DFT results

HSE06+D3 predicts that C6H4BrNO (space group P21/c) has a volume of 12.4 Å³/atom. Measurements on C6H4BrNO (P21/c) find a volume of 12.52 Å³/atom (290 K, diffraction).
r²SCAN predicts that Ta2Ge3 (space group C2/m) has a density of states within about 0.2 eV of the Fermi level of 0.261 states/eV per atom.